Computed values

Task: estimate the HSE result for SnSi4 (I-4m2).
Answer: theoretical lowest direct band-gap energy E_dir 0.841 eV

Q: What does r2SCANh give for Al₂Te₃ (I4₁md)?
A: The theoretical lowest direct band-gap energy E_dir is 2.756 eV.
In the lab, Al2Te3 (hexagonal, P63mc) shows a band gap of 2.3 eV.

Q: What does SCAN give for MgGeTeO₆ (P312)?
A: The theoretical lowest direct band-gap energy E_dir is 3.446 eV.

Task: estimate the HSE result for AuInS2 (P42/m) (+1% biaxial strain in the (001) plane, other dimensions held).
Answer: theoretical lowest direct band-gap energy E_dir 4.197 eV and m_h* (harmonic average over directions) 1.450 mₑ

Q: What does LMBJ give for scheelite-type WCaO₄?
A: The theoretical lowest direct band-gap energy E_dir is 5.231 eV.

Task: estimate the HSE result for SrB₂O₄ (Cccm).
Answer: theoretical lowest direct band-gap energy E_dir 6.851 eV and median energy of optical transitions 15.79 eV

Q: What does HSE give for ZrHfN₂O (I4mm) (same cell size and shape as HfTiN₂O)?
A: The theoretical lowest direct band-gap energy E_dir is 3.118 eV.

Q: What does HSE give for Cd₆S₂Se₃Te (Cm) (biaxially strained by +0.8% in the (001) plane)?
A: The theoretical lowest direct band-gap energy E_dir is 1.260 eV, the energy relative to the unstrained structure is 0.710 meV atom⁻¹ and the average in-plane stress (tensile positive) is 0.499 GPa.

Task: estimate the HSE result for Mg3Al2P4 (C2/c) (at 1.5 GPa).
Answer: theoretical lowest direct band-gap energy E_dir 2.147 eV and median energy of optical transitions 5.388 eV

Q: What does HSE give for Ba₂SeH₂ (I4/mmm) (under uniaxial strain of -1.6% in the [100] direction)?
A: The theoretical lowest direct band-gap energy E_dir is 2.914 eV, the energy relative to the unstrained structure is 1.532 meV atom⁻¹ and the uniaxial tensile stress (negative in compression) is -1.198 GPa.

Q: What does rMGGAC give for AlAgSiO₄ (I4̄)?
A: The theoretical lowest direct band-gap energy E_dir is 3.227 eV.

Task: estimate the HSE result for ordered Hg₀.₂₅Mg₀.₇₅S₀.₇₅Te₀.₂₅ (P3m1).
Answer: theoretical lowest direct band-gap energy E_dir 0.876 eV

Task: estimate the sX-LDA result for HgS (R3m).
Answer: theoretical lowest direct band-gap energy E_dir 0.228 eV
When HgS (red HgS, P3121) is measured, the band gap is 2.1 eV.

Task: estimate the r2SCAN+D3(BJ) result for C₈H₆N₂O₂Se₄ (P1̄).
Answer: theoretical lowest direct band-gap energy E_dir 0.875 eV

Q: What does LDA give for HgSe (P3₂21) (under uniaxial strain of +0.8% in the [11̄00] direction)?
A: The theoretical lowest direct band-gap energy E_dir is 1.211 eV.
In experiments on unstrained HgSe (F-43m), the band gap is 0.0 eV (zero-gap material).

Task: estimate the revPBE0 result for ordered IrSbTe₀.₂₅S₀.₇₅ (R3).
Answer: theoretical lowest direct band-gap energy E_dir 2.715 eV and median energy of optical transitions 5.204 eV

Q: What does GW (G₀W₀@HSE06) give for La2Si2O7 (C2/m) (at 10 GPa)?
A: The theoretical lowest direct band-gap energy E_dir is 7.297 eV and the median energy of optical transitions is 13.45 eV.

Q: What does r²SCAN give for Al₆InP₇ (R3m)?
A: The theoretical lowest direct band-gap energy E_dir is 2.476 eV.

Q: What does rev-vdW-DF2 give for C₆H₄N₂Se (P2₁/c) (at 6 GPa)?
A: The theoretical lowest direct band-gap energy E_dir is 2.733 eV.

Task: estimate the HSE result for Cs2BaPb2Te4 (C2/m).
Answer: theoretical lowest direct band-gap energy E_dir 1.428 eV and m_h* (harmonic average over directions) 0.959 mₑ

Q: What does revM06 give for K₂CaSe₂ (P3̄m1)?
A: The theoretical lowest direct band-gap energy E_dir is 4.151 eV.

Q: What does DSH give for AgLaOSe (P4/nmm)?
A: The theoretical lowest direct band-gap energy E_dir is 2.607 eV.

Task: estimate the evGW@r2SCAN result for ordered In₀.₅Ga₀.₅Cl₃ (C2).
Answer: theoretical lowest direct band-gap energy E_dir 7.173 eV and median energy of optical transitions 12.51 eV

Task: estimate the DD-RSH-CAM result for C30H32N2O2 (P-1) (at 1 GPa).
Answer: theoretical lowest direct band-gap energy E_dir 2.290 eV

Q: What does r²SCAN give for GaNaCl₃Br (Cm) (under uniaxial strain of -3.6% in the [010] direction)?
A: The theoretical lowest direct band-gap energy E_dir is 4.538 eV.

Q: What does GGA-PBEsol give for HgAg₂SiSTe₃ (Cm)?
A: The theoretical lowest direct band-gap energy E_dir is 0.313 eV.

Q: What does HSE give for In₆S₇ (P2₁/m) (under uniaxial strain of -0.8% in the [010] direction)?
A: The theoretical lowest direct band-gap energy E_dir is 0.831 eV.
When unstrained In6S7 (P21/m) is measured, the band gap is 0.93 eV (optical band-edge spectroscopy).

Q: What does HSE give for IrAsS (Pmn2₁)?
A: The theoretical lowest direct band-gap energy E_dir is 2.328 eV and the median energy of optical transitions is 5.089 eV.

Q: What does LDA give for ordered BeZnS₁.₅Se₀.₅ (P3m1)?
A: The theoretical lowest direct band-gap energy E_dir is 2.410 eV.

Q: What does sX-LDA give for ordered GaTe₀.₅S₀.₅ (R3m) (under uniaxial strain of -2% in the [11̄00] direction)?
A: The theoretical lowest direct band-gap energy E_dir is 0.963 eV.

Task: estimate the HSE result for SnZnAgNaS₄ (I4̄) (biaxially strained by +1% in the (100) plane).
Answer: theoretical lowest direct band-gap energy E_dir 2.057 eV, energy relative to the unstrained structure 0.635 meV atom⁻¹ and average in-plane stress (tensile positive) 0.440 GPa

Q: What does GGA-PBEsol give for ordered ZnGeAs₀.₅PSb₀.₅ (P1) (same cell size and shape as Zn₂Sn₂AsP₂Sb) (remark: doubtful: the gap is so narrow that the bands may be crossed or inverted)?
A: The theoretical lowest direct band-gap energy E_dir is 0.031 eV.